According to r2SCAN, As on the Se site (site 3 of 4) in RbSb2Se4 (P-1) (1 in 24) has a theoretical widest gap near the Fermi level of 1.300 eV and a theoretical gap between filled and empty levels of 0.000 eV. At the HSE06 level, AsIn5Sb4 (I-4) shows a theoretical widest gap near the Fermi level of 0.266 eV and a theoretical gap between filled and empty levels of 0.266 eV. According to HSE06, Al on the Cd site in AsCa2CdSb (Cmc21) (1 in 6) has a theoretical widest gap near the Fermi level of 1.030 eV and a theoretical gap between filled and empty levels of 0.000 eV. At the r²SCANh level, MgO4SiZn (Cm) shows a theoretical widest gap near the Fermi level of 3.929 eV and a theoretical gap between filled and empty levels of 3.929 eV. According to N12-SX, chalcopyrite CuGaSe2 has a theoretical widest gap near the Fermi level of 1.348 eV and a theoretical gap between filled and empty levels of 1.348 eV. When it is measured, the band gap is 1.68 eV (chalcopyrite, 300 K). According to DD-r²SCANH, Mg2Ge3O8 (P63mc) has a theoretical widest gap near the Fermi level of 6.455 eV and a theoretical gap between filled and empty levels of 6.455 eV. According to MS0, Ga4P3Sb (I-42m) has a theoretical widest gap near the Fermi level of 1.326 eV and a theoretical gap between filled and empty levels of 1.326 eV. According to PBEsol, Sn substituting for Bi in Ba2BiNbO6 (C2/m) (1 in 4) has a theoretical widest gap near the Fermi level of 0.920 eV and a theoretical gap between filled and empty levels of 0.000 eV. In experiments on Ba2BiNbO6 (double perovskite, R-3), the band gap is 2.8 eV (film, 300 K, UV-vis-NIR absorption).